Calculated properties

* B2 MnPd (Pm-3m), Nb substituting for Pd, 1 in 16: DFT (r2SCAN) unit-cell edge length a 3.115 angstrom, mean distance between the dopant and its 8 nearest neighbours 2.753 angstrom, relative change in volume per atom 0.619 %
* Ti$_{2}$CoGa$_{3}$ (P6$_{3}$/mmc): DFT (LDA) (remark: doubtful: it includes the strain energy of another functional's geometry) heat of formation -0.46 eV per atom
* Zn$_{6}$S$_{5}$Te(100) surface (C2), t$_{film}$ = 17.4 Å: DFT (r2SCAN) ionization potential (IP) 5.89 eV
* zircon lutetium orthovanadate, Sr-for-Lu substitution, substituted fraction x = 1/6: hybrid DFT (HSE06) calculated largest energy gap near the Fermi level 4.088 eV, calculated ε(lowest unoccupied) − ε(highest occupied) 0.000 eV, net μ$_{spin}$ per cell 1 μ_B, highest spin moment of any atom 0.139 μ_B; vs experimental value: undoped LuVO4 (I41/amd): band gap 3.79 eV (normal-incidence reflectance maximum)
* HfMnPd6 (P63/mmc): PET-OMat-S (machine-learned potential) G$_{H}$ 58.01 GPa, VRH-averaged elastic modulus E 157.7 GPa, C11 238.7 GPa, C12 160.2 GPa, C13 139.3 GPa, C33 330.2 GPa
* K$_{2}$MgCl$_{2}$I$_{2}$ (I4/mmm), neutral Mg monovacancy, periodic cell with 35 atoms: DFT (r2SCAN) average outward displacement of the defect's nearest neighbors 0.104 angstrom, maximum host-atom displacement Δr$_{max}$ 0.184 angstrom
* Li$_{9}$SbAs$_{2}$ (Immm): PBEsol+D3(BJ) (remark: doubtful) electron band mass 0.40 m_0
* PtCo$_{2}$RuAl$_{4}$ (I4/mmm): DFT (r2SCAN) density ρ 8.617 g cm⁻³, avg. NN distance r$_{NN}$ 2.503 angstrom, unit-cell edge length a 4.164 angstrom, length of lattice vector c 23.20 angstrom, mean nearest-neighbour (NN) distance of cobalt for a coordination number of 8 2.502 angstrom, mean nearest-neighbour (NN) distance of ruthenium for a coordination number of 8 2.514 angstrom
* LaPTe(010) surface (Pnma), t$_{film}$ = 10.1 Å: SevenNet-l3i5 (machine-learned potential) surface energy σ 0.56 J/m2
* YZnGa$_{5}$ (P4/mmm): optPBE-vdW DOS near E$_{F}$ (about ±0.4 eV) 0.352 states/eV per atom
* L12 Au$_{3}$Cu, Pd-for-Cu substitution, substituted fraction x = 1/8: r2SCAN+rVV10 energy of substitution -0.23 eV
* CsMg$_{2}$Cd$_{2}$As$_{3}$ (Pmmm), Hg-for-Cd substitution, substituted fraction x = 1/8: PET-OMat-S (machine-learned potential) energy of substitution 0.45 eV
* monoclinic indium vanadate (C2/m), Ge-for-vanadium substitution (site 1 of 2), substituted fraction x = 1/4: hybrid DFT (HSE06) calculated largest energy gap near the Fermi level 3.161 eV, calculated ε(lowest unoccupied) − ε(highest occupied) 1.516 eV, net μ$_{spin}$ per cell 1 μ_B, highest spin moment of any atom 0.433 μ_B
* VGeSb (P4/nmm), (100) surface, 7.2 Å film: HSEsol DOS near E$_{F}$ (about ±0.2 eV) 0.219 states/eV per atom, near-E$_{F}$ spin polarization -61.93 %, highest spin moment of any atom 2.078 μ_B
* Ba2GeTe2F2 (P-4m2), neutral F vacancy (site 1 of 2), 28-atom cell: DFT (PBEsol) calculated largest energy gap near the Fermi level 0.510 eV, calculated ε(lowest unoccupied) − ε(highest occupied) 0.000 eV
* Ag$_{3}$Cu$_{4}$ (R-3m): DFT (r2SCAN) DOS near E$_{F}$ (about ±0.2 eV) 0.272 states/eV per atom
* LaTiAlGe$_{2}$ (I-4m2), W-for-Ti substitution, substituted fraction x = 1/5: SevenNet-0 (machine-learned potential) energy of substitution 1.40 eV
* Ta$_{4}$WCr (P4/mmm), neutral Cr monovacancy, periodic cell with 24 atoms: r2SCAN+rVV10 DOS near E$_{F}$ (about ±0.4 eV) 0.962 states/eV per atom
* La$_{3}$IrO$_{7}$ (Cmcm), Ru-for-Ir substitution, substituted fraction x = 1/4: hybrid DFT (HSE06) net μ$_{spin}$ per cell 9 μ_B, highest spin moment of any atom 1.835 μ_B
* LaAl3O6 (C2/c): DFT (r2SCAN) calculated direct gap E$_{g}$,dir 4.742 eV
* Rh$_{5}$Cu(110) surface (C2/m), t$_{film}$ = 6.8 Å: DFT (r2SCAN) surface energy σ 2.58 J/m2
* orthorhombic RbSrCl₃ (No. 62): DFT (r2SCAN) heat of formation -2.61 eV per atom
* CaBi$_{2}$O$_{4}$(110) surface (Fdd2), t$_{film}$ = 8.2 Å: hybrid DFT (HSE06) calculated direct gap E$_{g}$,dir 2.671 eV
* ordered Zr$_{0.5}$Ti$_{0.5}$Pd, (110)-oriented film, approximately 13 Å thick, indexed in the ordered unit cell, with Zn on the outermost Pd sites: vdW-DF-cx net magnetic moment μ 0.17 Bohr magnetons per atom
* Hf$_{2}$VZn(110) surface (P4/mmm), t$_{film}$ = 20.8 Å: DFT (PBEsol) (remark: doubtful) surface energy σ 1.97 J/m2
* Ga$_{3}$N$_{2}$P(100) surface (Imm2), t$_{film}$ = 10.2 Å: r2SCAN+D3(BJ) conduction band minimum below the vacuum level 3.78 eV
* V$_{6}$W$_{5}$Mo (C2/m), Nb-for-W substitution (site 2 of 3), substituted fraction x = 1/10: MACE-MPA-0 (machine-learned potential) energy of substitution 0.32 eV
* ordered Rb$_{2}$Se$_{0.5}$Te$_{0.5}$(11-20) surface (R-3m), t$_{film}$ = 5.8 Å: DFT (r2SCAN) surface energy σ 0.20 J/m2
* Ti$_{2}$CrRh(110) surface (P4/mmm), t$_{film}$ = 6.4 Å: PET-OMat-S (machine-learned potential) surface energy σ 2.17 J/m2
* YAgZrS4 (Imma), Se substituting for S (next to 1 Ag, 2 Y and 1 Zr), 1 in 16: SOGGA11-X calculated largest energy gap near the Fermi level 3.158 eV, calculated ε(lowest unoccupied) − ε(highest occupied) 3.158 eV
* Cu2GeTe3 (Imm2), (010) surface, 12.6 Å film: DFT (r2SCAN) avg. NN distance r$_{NN}$ 2.527 angstrom, vertical distance between the film's topmost and bottommost nuclei 10.84 angstrom, smallest interatomic separation 2.490 angstrom
* lanthanum disilicate (C2/m): SevenNet-l3i5+D3(BJ) (machine-learned potential) heat of formation -3.25 eV per atom